{"compound": "In2AlSb3", "space_group": "#63", "method": "DFT (PBEsol)", "lattice constant a [Å]": 5.868, "b-axis lattice constant [Å]": 18.94, "lattice parameter c [Å]": 5.498, "density ρ [g/cm3]": 6.759, "mean nearest-neighbor separation [Å]": 2.909}
{"compound": "Ag8Cu", "space_group": "#12", "method": "DFT (PBEsol)", "lattice constant a [Å]": 9.535, "b-axis lattice constant [Å]": 2.833, "lattice parameter c [Å]": 11.69, "density ρ [g/cm3]": 10.63, "mean nearest-neighbor separation [Å]": 2.759, "conventional-cell β [deg]": 113.6}
{"compound": "Co2AuSn", "space_group": "P4/mmm", "method": "DFT (PBEsol)", "lattice constant a [Å]": 3.993, "lattice parameter c [Å]": 3.521, "density ρ [g/cm3]": 12.83, "mean nearest-neighbor separation [Å]": 2.662, "minimum distance from Au to its nearest neighbors [Å]": 2.662, "longest Au bond length in the first coordination shell [Å]": 2.823}
{"compound": "Fe5RhPt2", "space_group": "#139", "system": "(001) biaxial strain, ε = -1%", "method": "DFT (PBEsol)", "lattice constant a [Å]": 5.214, "lattice parameter c [Å]": 7.397, "density ρ [g/cm3]": 12.76, "mean nearest-neighbor separation [Å]": 2.607, "minimum distance from Fe to its nearest neighbors [Å]": 2.607, "longest Fe bond length in the first coordination shell [Å]": 2.611}
{"compound": "IrPtCo6Si4", "space_group": "#6", "method": "DFT (PBEsol)", "lattice constant a [Å]": 5.129, "b-axis lattice constant [Å]": 3.732, "lattice parameter c [Å]": 7.073, "density ρ [g/cm3]": 10.46, "mean nearest-neighbor separation [Å]": 2.293, "conventional-cell β [deg]": 90.31}
{"compound": "SnGe5Se12", "space_group": "#5", "method": "r2SCAN meta-GGA", "lattice constant a [Å]": 12.43, "b-axis lattice constant [Å]": 7.414, "lattice parameter c [Å]": 13.62, "density ρ [g/cm3]": 4.244, "mean nearest-neighbor separation [Å]": 2.378, "conventional-cell β [deg]": 116.9}
{"compound": "C6H6S6", "space_group": "#14", "system": "P = 3 GPa", "experiment": "C6H6S6 (P21/c): a = 8.111, b = 6.146, c = 10.242 Å (293 K, X-ray diffraction, on the paper's own axes)", "method": "HSE06+D3", "lattice constant a [Å]": 7.741, "b-axis lattice constant [Å]": 5.818, "lattice parameter c [Å]": 9.639, "density ρ [g/cm3]": 2.112, "mean nearest-neighbor separation [Å]": 1.307, "minimum distance from C to its nearest neighbors [Å]": 1.082}
{"compound": "In4ZrTe4", "space_group": "#2", "system": "+1% [001] uniaxial strain", "method": "DFT (PBEsol)", "lattice constant a [Å]": 4.223, "b-axis lattice constant [Å]": 7.218, "lattice parameter c [Å]": 9.577, "density ρ [g/cm3]": 6.500, "mean nearest-neighbor separation [Å]": 2.992, "minimum distance from In to its nearest neighbors [Å]": 3.089}
{"compound": "Sc3CoAg2", "space_group": "#65", "system": "(001) biaxial strain, ε = +1.2%", "method": "r2SCAN meta-GGA", "lattice constant a [Å]": 4.689, "b-axis lattice constant [Å]": 14.02, "lattice parameter c [Å]": 6.716, "density ρ [g/cm3]": 6.162, "mean nearest-neighbor separation [Å]": 2.779, "minimum distance from Sc to its nearest neighbors [Å]": 2.683}
{"compound": "Sc4AsSe3", "space_group": "Cmmm", "system": "+3% uniaxial strain along [010]", "method": "r2SCAN meta-GGA", "lattice constant a [Å]": 7.737, "b-axis lattice constant [Å]": 11.29, "lattice parameter c [Å]": 3.847, "density ρ [g/cm3]": 4.858, "mean nearest-neighbor separation [Å]": 2.706, "minimum distance from Se to its nearest neighbors [Å]": 2.731}
{"compound": "BaCaTi2O6", "space_group": "#123", "method": "r2SCAN meta-GGA", "lattice constant a [Å]": 5.564, "lattice parameter c [Å]": 3.919, "density ρ [g/cm3]": 5.052, "mean nearest-neighbor separation [Å]": 2.123}
{"compound": "C5H11NO2", "space_group": "#14", "system": "P = 4 GPa", "method": "r²SCAN+D3(BJ)", "lattice constant a [Å]": 4.947, "b-axis lattice constant [Å]": 8.445, "lattice parameter c [Å]": 12.64, "density ρ [g/cm3]": 1.505, "mean nearest-neighbor separation [Å]": 1.123, "minimum distance from N to its nearest neighbors [Å]": 1.011}
{"compound": "Li2HCl", "space_group": "R-3m", "method": "DFT (PBEsol)", "lattice constant a [Å]": 3.334, "lattice parameter c [Å]": 15.98, "density ρ [g/cm3]": 1.630, "mean nearest-neighbor separation [Å]": 2.295, "minimum distance from Li to its nearest neighbors [Å]": 2.245, "longest Li bond length in the first coordination shell [Å]": 2.446}
{"compound": "Sc3YN2", "space_group": "#194", "system": "P = 4 GPa", "method": "r2SCAN meta-GGA", "lattice constant a [Å]": 3.209, "lattice parameter c [Å]": 21.88, "density ρ [g/cm3]": 4.285, "mean nearest-neighbor separation [Å]": 2.375, "minimum distance from Sc to its nearest neighbors [Å]": 2.191, "longest Sc bond length in the first coordination shell [Å]": 2.277}
{"compound": "AgBC4N4", "space_group": "#215", "system": "P = 3 GPa", "experiment": "AgBC4N4 (cubic, P-43m) at ambient pressure: a = 5.732 Å, density 1.964 g/cm³ (X-ray density)", "method": "HSE06 hybrid DFT", "lattice constant a [Å]": 5.645, "density ρ [g/cm3]": 2.057, "mean nearest-neighbor separation [Å]": 1.292, "minimum distance from B to its nearest neighbors [Å]": 1.563, "longest B bond length in the first coordination shell [Å]": 1.563, "ΔV/V [%]": -7.006}
{"compound": "Co4Pd3Ni2", "space_group": "#12", "method": "DFT (PBEsol)", "lattice constant a [Å]": 10.79, "b-axis lattice constant [Å]": 3.623, "lattice parameter c [Å]": 5.796, "density ρ [g/cm3]": 10.37, "mean nearest-neighbor separation [Å]": 2.445, "conventional-cell β [deg]": 108.1}
{"compound": "InAl3N3P", "space_group": "#8", "method": "DFT (PBEsol)", "lattice constant a [Å]": 12.58, "b-axis lattice constant [Å]": 3.318, "lattice parameter c [Å]": 6.422, "density ρ [g/cm3]": 3.684, "mean nearest-neighbor separation [Å]": 1.952, "conventional-cell β [deg]": 115.3}
{"compound": "PuGe3", "space_group": "Pm-3m", "experiment": "a = 4.223 Å (cubic), density 10.07 g/cm³ (AuCu3 type, X-ray)", "method": "DFT (PBEsol)", "remark": "not the ground state", "lattice constant a [Å]": 4.182, "density ρ [g/cm3]": 10.48, "mean nearest-neighbor separation [Å]": 2.957}
{"compound": "In8Sn3", "space_group": "#12", "method": "r2SCAN meta-GGA", "remark": "doubtful: the k-mesh, or the interpolation on it, may be too coarse", "lattice constant a [Å]": 10.33, "b-axis lattice constant [Å]": 4.926, "lattice parameter c [Å]": 11.88, "conventional-cell β [deg]": 104.2}
{"compound": "Pb5CdTe6", "space_group": "#164", "system": "P = 2 GPa", "method": "HSE06 hybrid DFT", "lattice constant a [Å]": 4.495, "lattice parameter c [Å]": 21.96, "density ρ [g/cm3]": 8.271, "mean nearest-neighbor separation [Å]": 3.161}
{"compound": "MgCdPbHgSe4", "space_group": "#82", "system": "P = 4.5 GPa", "method": "HSE06 hybrid DFT", "lattice constant a [Å]": 6.113, "lattice parameter c [Å]": 12.17, "density ρ [g/cm3]": 6.282, "mean nearest-neighbor separation [Å]": 2.581, "minimum distance from Se to its nearest neighbors [Å]": 2.512, "longest Se bond length in the first coordination shell [Å]": 2.864}
{"compound": "Sc6WO12", "space_group": "R-3", "system": "+2.4% biaxial strain in the (0001) plane", "experiment": "unstrained Sc6WO12 (R-3): a = 9.321, c = 8.82 Å (diffraction)", "method": "HSE06 hybrid DFT", "lattice constant a [Å]": 9.479, "lattice parameter c [Å]": 8.596, "density ρ [g/cm3]": 4.808, "mean nearest-neighbor separation [Å]": 2.020, "minimum distance from O to its nearest neighbors [Å]": 1.924, "longest O bond length in the first coordination shell [Å]": 2.266}
{"compound": "TaWSi4", "space_group": "P4/nmm", "method": "r2SCAN meta-GGA", "lattice constant a [Å]": 3.238, "lattice parameter c [Å]": 15.97, "density ρ [g/cm3]": 9.466, "mean nearest-neighbor separation [Å]": 2.623}
{"compound": "YAlGeO5", "space_group": "#55", "method": "r2SCAN meta-GGA", "lattice constant a [Å]": 7.247, "b-axis lattice constant [Å]": 8.336, "lattice parameter c [Å]": 5.614, "density ρ [g/cm3]": 5.259, "mean nearest-neighbor separation [Å]": 1.890, "minimum distance from Y to its nearest neighbors [Å]": 2.277}
{"compound": "Ti2AlN MAX phase", "experiment": "a = 2.987 Å (powder, X-ray diffraction), density 4.31 g/cm³ (H phase, 298 K, from X-ray lattice parameters)", "method": "r2SCAN meta-GGA", "lattice constant a [Å]": 2.981, "lattice parameter c [Å]": 13.61, "density ρ [g/cm3]": 4.335, "mean nearest-neighbor separation [Å]": 2.266, "minimum distance from Al to its nearest neighbors [Å]": 2.819, "longest Al bond length in the first coordination shell [Å]": 2.981}
{"compound": "beta-Pu2O3", "system": "+3.6% [11-20] uniaxial strain", "experiment": "Pu2O3 (A-type rare earth oxide, P-3m1): a = 3.84, c = 5.957 Å; unstrained Pu2O3 (β, P-3m1): density 11.47 g/cm³ (theoretical (X-ray) density)", "method": "DFT (PBEsol)", "lattice constant a [Å]": 3.711, "lattice parameter c [Å]": 5.768, "density ρ [g/cm3]": 12.62, "mean nearest-neighbor separation [Å]": 2.303, "minimum distance from O to its nearest neighbors [Å]": 2.256, "longest O bond length in the first coordination shell [Å]": 2.625}
{"compound": "NiZnC4N4", "space_group": "#132", "system": "P = 3 GPa", "experiment": "NiZnC4N4 (P42/mcm) at ambient pressure: a = 5.263, c = 12.987 Å (single crystal, 300 K, single-crystal X-ray diffraction)", "method": "HSE06 hybrid DFT", "lattice constant a [Å]": 4.968, "lattice parameter c [Å]": 13.62, "density ρ [g/cm3]": 2.253, "mean nearest-neighbor separation [Å]": 1.298, "minimum distance from Ni to its nearest neighbors [Å]": 1.821, "longest Ni bond length in the first coordination shell [Å]": 1.821}
{"compound": "Hf2SSe3", "space_group": "P3m1", "system": "-3% biaxial strain in the (0001) plane", "method": "r²SCAN+D3(BJ)", "lattice constant a [Å]": 3.602, "lattice parameter c [Å]": 12.39, "density ρ [g/cm3]": 7.468, "mean nearest-neighbor separation [Å]": 2.596, "minimum distance from S to its nearest neighbors [Å]": 2.518, "longest S bond length in the first coordination shell [Å]": 2.518}
{"compound": "SrPd5Ge2", "space_group": "#71", "system": "P = 9 GPa", "method": "r2SCAN meta-GGA", "lattice constant a [Å]": 3.864, "b-axis lattice constant [Å]": 7.095, "lattice parameter c [Å]": 9.780, "density ρ [g/cm3]": 9.477, "mean nearest-neighbor separation [Å]": 2.499, "minimum distance from Pd to its nearest neighbors [Å]": 2.406}
{"compound": "CoNi3Cu2", "space_group": "#156", "system": "+1.2% [11-20] uniaxial strain", "method": "DFT (PBEsol)", "lattice constant a [Å]": 2.464, "lattice parameter c [Å]": 12.12, "density ρ [g/cm3]": 9.352, "mean nearest-neighbor separation [Å]": 2.448, "minimum distance from Co to its nearest neighbors [Å]": 2.432, "longest Co bond length in the first coordination shell [Å]": 2.496}
{"compound": "FeCo5Ga2", "space_group": "#139", "method": "DFT (PBEsol)", "lattice constant a [Å]": 3.986, "lattice parameter c [Å]": 11.37, "density ρ [g/cm3]": 9.008, "mean nearest-neighbor separation [Å]": 2.434, "minimum distance from Co to its nearest neighbors [Å]": 2.420, "longest Co bond length in the first coordination shell [Å]": 2.939}
{"compound": "Ge3Bi2Te6", "space_group": "#160", "system": "P = 6 GPa", "experiment": "Ge3Bi2Te6 (R3m) at ambient pressure: density 7.15 g/cm³ (directly measured density); Ge3Bi2Te6 (R3m) at ambient pressure: a = 4.21, c = 61 Å (diffraction)", "method": "r²SCAN+rVV10", "lattice constant a [Å]": 4.090, "lattice parameter c [Å]": 61.29, "density ρ [g/cm3]": 7.863, "mean nearest-neighbor separation [Å]": 2.882, "minimum distance from Ge to its nearest neighbors [Å]": 2.746, "longest Ge bond length in the first coordination shell [Å]": 2.764}